Computed values

* ScHf3Ti2 (Amm2): HSE03 calculated band-gap energy 0.0 eV
* ZrSc2ZnN4 (I-4): HSE06 calculated band-gap energy 3.8 eV
* Al2SbAs (P4/mmm), -1.2% uniaxial strain along [110]: HSE06 calculated band-gap energy 0.0 eV
* ordered Sr0.5Ca0.5Bi2O4 (Cm): HSE06+D3(BJ) calculated band-gap energy 3.7 eV
* ordered Ga0.5Al0.5P0.75Sb0.25 (R3m), shear strain of +2.25% between the [0001] and [1-100] directions: optB88-vdW (remark: doubtful: the gap is so narrow that the bands may be crossed or inverted) calculated band-gap energy 0.1 eV
* ordered Cs0.25Rb0.5Li0.25F (Imm2): r²SCAN+D3(BJ) calculated band-gap energy 5.9 eV
* GaCuLi2F6 (C2/m): HSE06 calculated band-gap energy 4.3 eV
* MgP3 (R-3m): HSE06 calculated band-gap energy 0.0 eV
* SrSiN2 (I-42d), on the lattice of SrGeN2: DD-PBE0 calculated band-gap energy 4.7 eV; vs measured: unstrained SrSiN2 (P21/c): band gap 4.2 eV (powder, diffuse reflectance)
* MgB2GeO6 (R-3): LDA calculated band-gap energy 4.4 eV
* ordered Mg0.4Cd0.6S0.6Se0.4 (R3m), under biaxial strain of +3% in the (0001) plane: HSE03 calculated band-gap energy 1.8 eV
* GaV2C MAX phase: HSE12s calculated band-gap energy 0.0 eV
* LaScO3 (C2/c): DSH calculated band-gap energy 6.8 eV; vs measured: LaScO3 (Pnma): band gap 6.0 eV (onset of optical conductivity)
* Ti2InO (P63/mmc): SG4 calculated band-gap energy 0.0 eV
* MgZrCo (Cmcm): LDA (VWN) calculated band-gap energy 0.0 eV
* Ti3C2Ge MAX phase, (0001) biaxial strain, ε_∥ = +1.6%, ε_⊥ = 0: HISS+SOC calculated band-gap energy 0.0 eV; vs measured: unstrained Ti3C2Ge (MAX phase, P63/mmc): band gap 0 eV (a metal, no gap)
* cubic perovskite strontium metasilicate: SG4 calculated band-gap energy 2.9 eV
* TlAgTe (Pnma), (001) biaxial strain, ε_∥ = +1.6%, ε_⊥ = 0: r²SCAN+rVV10 calculated band-gap energy 0.9 eV
* AlCs2Cl5 (P4/mmm): PBEsol calculated band-gap energy 3.9 eV
* ordered Hf0.5Zr0.5Mo (P4/mmm): HISS+SOC calculated band-gap energy 0.0 eV
* ordered ZnS0.5Se0.25Te0.25 (I-42m): TPSSh calculated band-gap energy 2.1 eV
* Al4W2Nb5Ti (I4mm): PBEsol calculated band-gap energy 0.0 eV
* ordered Hg0.4Zn0.6S0.2Te0.8 (R3m), lattice fixed to that of Cd2Zn3STe4: HISS calculated band-gap energy 0.8 eV
* wurtzite zinc sulfide, uniaxial strain ∥ [11-20]: -0.8%: DD-RSH-CAM calculated band-gap energy 4.0 eV; vs measured: unstrained ZnS (2H, P63mc): band gap 3.91 eV (2 K, gap at Gamma)